tetrataenite (NiFe), (101) surface plane, 10.1 Å film / MACE-MPA-0 (machine-learned potential) / surface formation energy: 2.27 J m⁻²
IrCuAl4 [I422], (100) surface, 12.1 Å film / PBE / density of states within about 0.2 eV of the Fermi energy: 0.393 states/eV per atom
Hf2SnSiO8 [I-4m2] / HSE06 / calculated widest gap in the density of states around E_F: 5.313 eV / calculated HOMO-LUMO energy gap ΔE_HL: 5.313 eV
Pt2Al3(0001) [P-3m1], 10.5 Å film / EAM (force field) / surface formation energy: 0.86 J m⁻²
tetragonal MoO2 / optB88-vdW / density of states within about 0.2 eV of the Fermi energy: 0.410 states/eV per atom / spin polarization around the Fermi energy: 36.11 % / maximum spin magnetic moment on a single atom: 1.720 μB
Ga2TeSe [P-6m2], neutral Se self-interstitial (Se_i), 32-atom cell / HSE06@PBE / calculated widest gap in the density of states around E_F: 0.921 eV / calculated HOMO-LUMO energy gap ΔE_HL: 0.921 eV [expt.: GaTe0.5Se0.5 (alloy, monoclinic, C2/m): band gap 1.8 eV (nanostructure, photoluminescence)]
CrNiAs [P-62m], Ga atom occupying an As lattice site (GaAs) (next to 3 Cr and 6 Ni), 1 in 9 / PBE / substitution energy: 0.44 eV
Ca3Zr3Sn2C2 [P-4m2], neutral vacancy on the Zr sublattice (VZr) (site 1 of 2), 30-atom cell / PBE / density of states within about 0.4 eV of the Fermi energy: 0.305 states/eV per atom